Calculated properties

| compound | space group | system | experiment | functional | calculated Eg (direct) [eV] |
|---|---|---|---|---|---|
| Sn3ZrSe8 | P-3m1 | - | - | SOGGA | 0.840 |
| AlAgSiS₄ | I4̄, No. 82 | - | - | PBEsol | 2.881 |
| GaAlLi₂I₈ | C2, No. 5 | ε_[001] = +0.75%, uniaxial | - | DD-PBE0 | 4.892 |
| ilmenite SnZnO₃ | - | - | optical gap = 3.7 eV (at an unstated temperature, by optical absorption) | DD-r2SCANH | 4.448 |
| PbKSeI | R3m, No. 160 | - | - | AM05 | 2.317 |
| delafossite CoCuO₂ | R3̄m, No. 166 | - | - | MS2 | 1.821 |
| BiCd₃ClI₂ | Pm, No. 6 | - | - | HSE06 | 0.645 |
| Cd3PBrI2 | Pm | -1.5% uniaxial strain along [010] | - | DSH | 2.768 |